wurtzite MgTe (space group P6₃mc)
functional: r2SCAN+rVV10
calculated direct gap Eg^dir: 3.16 eV
experiment: band gap 3.49 eV (β, wurtzite, direct)

langbeinite-type Cd₂O₁₂S₃Tl₂
functional: HSEsol
calculated direct gap Eg^dir: 6.03 eV

HgIn₂S₄ thiospinel, structure relaxed at the r²SCAN level
functional: r2SCAN0
calculated direct gap Eg^dir: 2.61 eV
experiment: smallest direct gap 1.75 eV (optical reflection)

Ba₂BiInS₅ (space group Cmc2₁)
functional: revPBE
calculated direct gap Eg^dir: 1.88 eV